DFT (PBE) run on tetragonal ZrMg2Li (P4/mmm, no. 123) finished: volume = 21.4 Å³ per atom
r2SCAN meta-GGA run on cubic Ga3Ni4Nb (Im-3m, no. 229) finished: volume = 12.7 Å³ per atom
r2SCAN meta-GGA run on hexagonal PtLiH (P-6m2, no. 187) finished: volume = 10.1 Å³ per atom
r2SCAN+rVV10 run on Tl2TeO6 (P321) finished: volume = 13.3 Å³ per atom
r2SCAN meta-GGA run on Mg3Hg (Pm-3m) finished: volume = 20.8 Å³ per atom; vs measured: Mg3Hg (R32): volume = 21.68 Å³/atom (diffraction)
r2SCAN meta-GGA run on FrNa2 (Imma) finished: volume = 62.5 Å³ per atom
r2SCAN meta-GGA run on hexagonal Pd2La2GeAs (P-6m2, no. 187) finished: volume = 22.8 Å³ per atom
DFT (PBEsol) run on rhombohedral NbN (R-3m, no. 166) finished: volume = 10.5 Å³ per atom; vs measured: NbN (Fm-3m): volume = 10.57 Å³/atom (diffraction)
HSE06 hybrid DFT run on tetragonal Nb5TaAs4Se10 (I4mm, no. 107) finished: volume = 18.8 Å³ per atom
r2SCAN+U+rVV10 run on cubic MnBr2 (Fd-3m, no. 227) finished: volume = 27.0 Å³ per atom
r2SCAN meta-GGA run on RbHg(CO3)F (P-6m2) finished: volume = 15.3 Å³ per atom
r2SCAN+rVV10 run on orthorhombic Ho2PbS4 (Pnma, no. 62) finished: volume = 24.0 Å³ per atom
DFT (PBEsol) run on cubic Rh3Lu (Pm-3m, no. 221) finished: volume = 15.4 Å³ per atom
r2SCAN meta-GGA run on orthorhombic Re4NdSi2 (Cmmm, no. 65) finished: volume = 17.1 Å³ per atom
r2SCAN+rVV10 run on AlVO4 (Pc), no spin finished: volume = 9.5 Å³ per atom
DFT (PBEsol) run on orthorhombic Pd2Mg5Ca (Amm2, no. 38) finished: volume = 21.1 Å³ per atom
r2SCAN meta-GGA run on monoclinic Al2S3 (Cc, no. 9) finished: volume = 21.3 Å³ per atom
r2SCAN+rVV10 run on monoclinic BiCsO2 (C2/c, no. 15) finished: volume = 23.4 Å³ per atom
r2SCAN meta-GGA run on TmNi2In (Fm-3m) finished: volume = 16.2 Å³ per atom
r2SCAN+rVV10 run on monoclinic As4Te3S3 (P21, no. 4) finished: volume = 27.2 Å³ per atom
r2SCAN meta-GGA run on tetragonal NiLa2N2 (I4/mmm, no. 139) finished: volume = 17.0 Å³ per atom
r2SCAN meta-GGA run on orthorhombic Nb5B3C (Amm2, no. 38) finished: volume = 12.4 Å³ per atom
r2SCAN+rVV10 run on Sr4As2O (I4/mmm) finished: volume = 27.1 Å³ per atom
r2SCAN+rVV10 run on orthorhombic SnCsBr3 (Cmc21, no. 36) finished: volume = 38.7 Å³ per atom
r2SCAN meta-GGA run on tetragonal ReVO6 (I4, no. 79) finished: volume = 12.8 Å³ per atom
r2SCAN meta-GGA run on monoclinic TiNiCa2O6 (C2/m, no. 12) finished: volume = 10.5 Å³ per atom
r2SCAN meta-GGA run on orthorhombic ZnHgPt2 (Pmmm, no. 47) finished: volume = 16.0 Å³ per atom
r2SCAN+rVV10 run on trigonal IrLaCaI (P-3m1, no. 164) finished: volume = 29.9 Å³ per atom
r2SCAN+rVV10 run on ZrTiTe4 (P-3m1) finished: volume = 29.0 Å³ per atom
HSE06 hybrid DFT run on Mg2ZnAs2 (P42/nmc) finished: volume = 22.4 Å³ per atom
HSE06+D3 run on SnSe (R-3m) finished: volume = 26.8 Å³ per atom; vs measured: SnSe (Fm-3m): volume = 27.27 Å³/atom (diffraction)
HSE06+D3 run on triclinic Ga2Te5N2H4 (P1, no. 1) finished: volume = 20.1 Å³ per atom